the cesium mercury chloride CsHg4Cl5 (Immm, #71) was studied in HSE06, where its computed band gap equals 3.1 eV.
Within HSE06, PbHfF6 (Cmme) is found to have a computed band gap of 6.7 eV.
rhombohedral double perovskite Ba2BiO6Sb was studied in r²SCAN+rVV10, where its computed band gap equals 2.3 eV.
Sr2FeGaO5 (Ima2) was studied in r²SCAN+U, where its computed band gap equals 2.2 eV.
Within r2SCAN, ZrPtBe (Pnma) is found to have a computed band gap of 0.0 eV.
the Zr-Co-Sn compound ZrCoSn (P-62m, #189) was studied in PBE, where its computed band gap equals 0.0 eV.
Within HSEsol, LaHTe (P63/mmc) is found to have a computed band gap of 2.5 eV.
O2Sc6SiZn (Fm-3m, #225) was studied in HSE06, where its computed band gap equals 0.0 eV.
Within HSE06, hexagonal ZrO (P-62m) is found to have a computed band gap of 0.0 eV.
Dy2O3 (R-3) was studied in r2SCAN (remark: 4f levels left out), where its computed band gap equals 4.6 eV. Experiment gives Dy2O3 (Ia-3) a band gap of 4.9 eV (optical edge).
Within HSE06+D3, Br2Pt4S3 (I-4m2, #119) is found to have a computed band gap of 1.9 eV.
Within PBE0, AsCrO4 (I41md, #109) is found to have a computed band gap of 3.0 eV.